Q: What does HISS+SOC give for MoTe2 (P-6m2)?
A: The theoretical minimum direct band gap is 1.123 eV and the mh* (harmonic average over directions) is 0.618 m₀.
In experiments on MoTe2 (P63/mmc), the smallest direct gap is 1.03 eV (room-temperature photoluminescence).

Task: estimate the HSE result for the Re_W defect in hexagonal Al5W (P6322) (1 out of 6).
Answer: substitutional energy -0.42 eV

Q: What does r²SCAN give for monoclinic As5PY4Zr2 (Cm)?
A: The electronic DOS in a window of about ±0.4 eV centered on the Fermi energy is 0.284 states/eV per atom.

Q: What does HSE give for tetragonal La2MgO6Si (I4/m)?
A: The theoretical minimum direct band gap is 5.113 eV.

Task: estimate the DFT-LDA result for the (11-20) hexagonal AgAlZr surface (P-6m2) (film thickness 11.2 Å).
Answer: E_vac − EF 4.19 eV

Task: estimate the r2SCAN+SOC result for the (100) tetragonal GePt2SrZn surface (I-4m2) (film thickness 10.8 Å).
Answer: theoretical Eg 0.00 eV

Task: estimate the GGA-PBEsol result for the (010) monoclinic Ca2GaPd2 surface (C2/c) (film thickness 11.3 Å).
Answer: theoretical Eg 0.00 eV

Task: estimate the rVV10 result for a two-dimensional crystal of rhombohedral MgTe (R-3m) (4L).
Answer: EA 3.51 eV

Q: What does PET-MAD-S 1.6 (machine-learned potential) give for Ta4Mo (R-3m)?
A: The ΔEf is -0.09 eV/atom.

Task: estimate the HSE result for Cu2InGaSe2Te2 (C2).
Answer: cell parameter a 8.423 Å, unit-cell parameter b 11.83 Å, unit-cell parameter c 5.965 Å, volumetric mass density 5.729 g/cm³, mean NN distance 2.518 Å and cell angle beta (conventional cell) 135.0 degrees

Task: estimate the mBEEF result for a two-dimensional crystal of monoclinic S4SnTa (C2/m) (3L).
Answer: theoretical Eg 0.00 eV

Task: estimate the r²SCAN result for the Al_Si defect (site 4 of 7) in monoclinic C3Si7 (Cm) (1 out of 21).
Answer: cell parameter a 11.33 Å, unit-cell parameter b 3.305 Å, unit-cell parameter c 8.555 Å, ⟨dNN⟩ (dopant site, 2-fold coordination) 2.071 Å and relative variation of the volume per atom 0.680 %

Q: What does rMS-RPBEl give for trigonal Al2Ga2LaY (P-3m1) (remark: doubtful: it includes the strain energy of another functional's geometry)?
A: The ΔEf is -0.61 eV/atom.

Task: estimate the optB88-vdW result for the neutral O_i defect in cubic PdSn2 (Fm-3m) (Pd-rich environment, 24 atoms per supercell) (remark: doubtful: it includes the strain energy of another functional's geometry).
Answer: energy of formation -0.80 eV

Task: estimate the r²SCAN result for Mn substituting for Ni (6-fold site) in Ti4Ni7Ge6 (Im-3m) (1 in 14).
Answer: electronic DOS in a window of about ±0.4 eV centered on the Fermi energy 0.782 states/eV per atom

Task: estimate the GGA-PBEsol result for PbTe2 (I4/mcm).
Answer: average volume per atom 31.9 Å³/atom

Task: estimate the r²SCAN result for cubic CoMgRuSi (F-43m).
Answer: electronic DOS in a window of about ±0.4 eV centered on the Fermi energy 0.510 states/eV per atom

Task: estimate the mBEEF result for the (0001) hexagonal AlMg2Pd surface (P63/mmc) (film thickness 4.3 Å).
Answer: electronic DOS in a window of about ±0.2 eV centered on the Fermi energy 0.309 states/eV per atom

Q: What does BLYP give for the (10-10) hexagonal CrIr2 surface (P-62m) (film thickness 6.2 Å)?
A: The magnetic moment per atom is 0.46 μ_B/atom.

Q: What does r2SCAN+D3(BJ) give for the (100) tetragonal BaBiHMg surface (P4/nmm) (film thickness 4.7 Å)?
A: The EA is 1.74 eV.

Task: estimate the SevenNet-0 (machine-learned potential) result for Ga substituting for Al in TaAl (I41/amd) (1 in 18).
Answer: substitutional energy 0.01 eV

Q: What does HSE06+D3(BJ) give for a sheet of NbMo4SSe9 (Cm) (2 layers)?
A: The electronic DOS in a window of about ±0.2 eV centered on the Fermi energy is 0.277 states/eV per atom.

Q: What does r²SCAN give for tetragonal Al2Rh3W (P4/mmm)?
A: The elastic stiffness coefficient c33 is 378.1 GPa, the elastic stiffness coefficient c44 is 162.3 GPa, the Poisson's ratio (Voigt–Reuss–Hill average) is 0.260, the longitudinal sound speed in the polycrystalline material is 6.274 km/s, the isotropic aggregate VS is 3.573 km/s and the Debye temperature derived from elastic moduli is 494.9 K.

Task: estimate the PET-OMat-S (machine-learned potential) result for the (100) tetragonal GeNi3Rh4 surface (I4/mmm) (film thickness 3.8 Å).
Answer: surface energy per unit area 1.90 J/m²